Computed values

[DFT (PBE)] Fe3 Ni2 Pt1 (P4/mmm), cell parameters taken from Fe3PtPd2: magnetic moment = 1.71 μB/atom
[DFT (PBE)] MoB2 (P63/mmc): density = 7.091 g/cm³, mean distance to the nearest neighbour = 1.938 Å, lattice constant a = 3.018 Å, lattice constant c = 13.96 Å, mean distance from the Mo site to its 10 nearest neighbours = 2.343 Å [measured: MoB2 (AlB2 type, P6/mmm): density = 7780 kg/m³]
[MACE-MPA-0 (machine-learned potential)] C1 O4 Pb1 (I4_1md): formation energy = -1.04 eV/atom
[r2SCAN meta-GGA] Al1 Ga1 Mg3 O6 (R3m), +1% [0001] uniaxial strain (remark: doubtful): hole mass (harmonic mean over directions) = 2.933 m_e
[PET-MAD-S 1.6 (machine-learned potential)] N7 Sc5 Y2 (R-3m) (remark: without LO-TO splitting): highest zone-center phonon = 637 cm-1
[PBE+D3(BJ)] zinc-blende AlP (F-43m): volume = 20.5 Å³/atom
[DFT (PBEsol)] Li2 Na1 S3 (Amm2): lattice constant a = 5.026 Å, lattice constant b = 12.35 Å, lattice constant c = 7.125 Å, density = 1.998 g/cm³, mean distance to the nearest neighbour = 2.394 Å
[DFT (PBE)] α-CaAlF5, shear strain of +4.5% between the [001] and [010] directions (remark: doubtful): hole mass (harmonic mean over directions) = 5.234 m_e
[r2SCAN meta-GGA] Mg2ZnO3 (P-3m1), -0.8% uniaxial strain along [1-100]: lattice constant a = 2.973 Å, lattice constant c = 7.313 Å, density = 4.782 g/cm³, mean distance to the nearest neighbour = 2.090 Å, shortest distance from Zn to its first shell of neighbours = 2.122 Å, longest distance from Zn to its first shell of neighbours = 2.141 Å
[DFT (PBE)] C4 Nb3 Ta1 (Cmmm), biaxially strained by -2% in the (001) plane: density of states within about 0.2 eV of the Fermi level = 0.337 states/eV per atom, energy relative to the unstrained cell = 19.46 meV/atom, mean in-plane stress, positive in tension = -14.05 GPa
[r2SCAN meta-GGA] kotulskite (PdTe): lattice constant a = 4.184 Å, lattice constant c = 5.738 Å, density = 8.935 g/cm³, mean distance to the nearest neighbour = 2.809 Å [measured: a = 4.152, c = 5.671 Å (NiAs-type hexagonal, powder X-ray diffraction), density = 9.18 g/cm³ (kotulskite, nickeline type)]
[DFT (PBEsol)] WMo2N3 (P-3m1), -0.8% biaxial strain in the (0001) plane: volume = 9.8 Å³/atom
[TPSS] Br1 K1 Ni2 P1 (I4mm) (remark: doubtful: it includes the strain energy of another functional's geometry): formation energy = -0.41 eV/atom
[DFT-LDA] Ge3 Si4 Sn3 (Imm2) (remark: doubtful): density of states within about 0.2 eV of the Fermi level = 0.059 states/eV per atom
[SevenNet-l3i5 (machine-learned potential)] Ge1 Ir2 Ni6 Si7 (Pm), biaxially strained by +1% in the (001) plane: energy relative to the unstrained cell = 1.561 meV/atom, mean in-plane stress, positive in tension = 1.892 GPa
[revPBE] Co1 Fe2 Mn1 Ni8 (P4/mmm) (remark: doubtful: it includes the strain energy of another functional's geometry): formation energy = -0.09 eV/atom